According to PBEsol, zinc telluride (ZnTe) (+2.4% uniaxial strain along [110]) has a volume of 28.2 Å^3/atom. In the lab, unstrained ZnTe (F-43m) shows a volume of 28.22 Å³/atom (diffraction).